{"compound": "triclinic Bi₂NiO₁₂Pb₂Ti₃", "space_group": "P1", "method": "r2SCAN+U+rVV10", "volume [Å³ per atom]": 12.5}
{"compound": "orthorhombic Ga₂Hf₃Sb", "space_group": "Cmcm", "method": "r²SCAN", "volume [Å³ per atom]": 20.0}
{"compound": "rhombohedral BaC₂O₆Zn", "space_group": "R3̄", "method": "r2SCAN+rVV10", "volume [Å³ per atom]": 12.2}
{"compound": "orthorhombic AlAuY", "space_group": "Pnma", "method": "r²SCAN", "volume [Å³ per atom]": 20.7}
{"compound": "hexagonal ScTe", "space_group": "P6₃/mmc", "method": "r²SCAN", "volume [Å³ per atom]": 25.4, "experimental value": "volume = 24.71 Å³/atom (293 K, diffraction)"}
{"compound": "rhombohedral Ca₇MnO₃₂Sr₂₄", "space_group": "R3m", "method": "PBE0", "volume [Å³ per atom]": 16.4}
{"compound": "Rh5Te8", "space_group": "P-3m1", "method": "r2SCAN+rVV10", "volume [Å³ per atom]": 23.1}
{"compound": "tetragonal Al₁₆BiPb₇Te₃₂", "space_group": "I422", "method": "HSEsol", "volume [Å³ per atom]": 30.8}
{"compound": "La2ZnGaC2", "space_group": "Cm", "method": "r²SCAN", "volume [Å³ per atom]": 20.4}
{"compound": "orthorhombic GaO₆Sm₃", "space_group": "Cmc2₁", "method": "r²SCAN", "volume [Å³ per atom]": 14.3, "experimental value": "volume = 14.28 Å³/atom (diffraction)"}
{"compound": "orthorhombic AgPS", "space_group": "Pnma", "method": "r²SCAN", "volume [Å³ per atom]": 20.8}
{"compound": "KNdO2", "space_group": "R-3m", "method": "r²SCAN", "volume [Å³ per atom]": 17.8}
{"compound": "monoclinic Ge₄InNi₂Th₄", "space_group": "C2/m", "method": "r²SCAN", "volume [Å³ per atom]": 21.9}
{"compound": "Mg8Sc15RhO32", "space_group": "R-3m", "method": "r2SCAN0", "volume [Å³ per atom]": 11.7}
{"compound": "tetragonal HSTh", "space_group": "I4/mmm", "method": "r2SCAN+rVV10", "volume [Å³ per atom]": 18.1}
{"compound": "hexagonal Ba₃NPb", "space_group": "P6₃/mmc", "method": "r²SCAN", "volume [Å³ per atom]": 35.3}